Calculated properties

formula, space group, system, functional, remark, result, measured
AlB2-type TiB2, "P6/mmm, #191", -, r2SCAN, -, average volume per atom 8.5 Å³ per atom, volume = 8.59 Å³/atom (diffraction)
rhombohedral KYS2, "R-3m, #166", lattice parameters set to KBiS2 values, r2SCAN, -, calculated minimum vertical band gap 3.489 eV, -
perovskite Ti3AlC, -, "biaxial ε_∥ = -2.25%, (001) plane", PBE, -, average DOS within approximately ±0.2 eV of the Fermi level 0.615 states/eV per atom, -
tetragonal ordered In0.5Al0.5P, "P-4m2, #115", [100] axis strained uniaxially by -3.6%, PBEsol, -, unit-cell edge length c 5.771 Å; D_calc 3.782 g cm⁻³; average nearest-neighbor distance ⟨d_NN⟩ 2.403 Å; minimum first-shell distance around In 2.511 Å; largest In–ligand distance in the first coordination shell 2.522 Å; average lateral strain 0.991 %, -
AlB2-type NbB2, "P6/mmm, #191", [11-20] axis strained uniaxially by +2%, PBE, -, calculated electronic band gap 0.00 eV, "unstrained NbB2 (P6/mmm): band gap = 0 eV (a metal, no gap)"
δ-Al3Ni2, -, [0001] axis strained uniaxially by +1%, SevenNet-0 (machine-learned potential), -, energy difference ΔE with respect to the unstrained lattice 0.793 meV atom⁻¹; longitudinal stress in uniaxial tension (+) or compression (−) 1.754 GPa, -
CsCl-type TiOs, -, -, PBEsol, -, "average DOS within approximately ±0.2 eV of the Fermi level 0.214 states/eV per atom; ħω_p (directional average) 4.644 eV; bulk resistivity × MFP, directional mean 18.22 10⁻¹⁶ Ω m²", -
wurtzite Si0.5Ge0.5, "P63mc, #186", "biaxial ε_∥ = -1.6%, (0001) plane", r2SCAN, -, out-of-plane strain ε_⊥ for the (0001) orientation 0.448 %, -
antifluorite K2Te, -, -, GW (G0W0@PBEsol), -, calculated minimum vertical band gap 3.693 eV, -
rhombohedral TiCuAl2, "R3m, #160", -, PET-OMAD-S (machine-learned potential), without LO-TO splitting, highest phonon wavenumber at q = 0 (without LO–TO splitting) 324 cm⁻¹, -
trigonal InGaAlN3, "P3m1, #156", "biaxial ε_∥ = -1.6%, (0001) plane", RPBE, -, calculated electronic band gap 0.92 eV, -
cubic ZnS, -, under 6 GPa, PBEsol, -, calculated electronic band gap 2.38 eV, "ZnS (zincblende, F-43m) at ambient pressure: band gap = 3.54 eV (300 K, direct)"
Y2CdHg, P4/mmm, -, LDA, -, average volume per atom 23.9 Å³ per atom, -
beta-cristobalite SiO2, I-42d, -1.5% biaxial strain in the (110) plane, optB88-vdW, -, calculated minimum vertical band gap 6.639 eV, "unstrained SiO2 (P42/mnm): optical gap = 8.75 eV (single crystal, 290 K, optical absorption threshold)"
wurtzite CdS, "P63mc, #186", -, Stillinger-Weber (force field), -, energy difference ΔE with respect to the zincblende phase 0.00 meV atom⁻¹, -
tetragonal LiPN2, "I-42d, #122", under 20 GPa, PBEsol, -, "lowest zone-center optical phonon frequency (negative if imaginary) 369.7 cm⁻¹; κ_l,avg (300 K) 77.24 W/m·K; basal-plane (⊥ c) lattice thermal conductivity at T = 300 K 71.39 W/m·K; average lattice thermal conductivity of the isotopically pure crystal at 300 K 80.39 W/m·K", -
rhombohedral NaInO2, "R-3m, #166", [0001] axis strained uniaxially by -1.5%, PBEsol, -, cell length a 3.246 Å; unit-cell edge length c 16.15 Å; D_calc 5.739 g cm⁻³; average nearest-neighbor distance ⟨d_NN⟩ 2.257 Å; minimum first-shell distance around In 2.202 Å; largest In–ligand distance in the first coordination shell 2.202 Å, "unstrained NaInO2 (CsCl2I type, R-3m): a = 3.235, c = 16.35 Å"
rutile PtO2, -, -, PBE, -, average volume per atom 11.3 Å³ per atom, -
cubic Ti3AlGe, "Pm-3m, #221", -, PBEsol, -, ν (Hill average) 0.308, -
PtCu3, Pm-3m, -, PBE, -, average volume per atom 13.0 Å³ per atom, -
wurtzite MgTe, -, -, SCAN, -, average volume per atom 33.7 Å³ per atom, volume = 32.42 Å³/atom (diffraction)
hexagonal AuAg2Sn, "P-6m2, #187", -, PBE, -, average volume per atom 20.2 Å³ per atom, -
tetragonal Cd2MgS2Se, "I-4m2, #119", -, PBEsol, -, average volume per atom 25.1 Å³ per atom, -
TaAs2, I4/mmm, -, PET-OMAD-S (machine-learned potential), -, incompressibility 144 GPa, -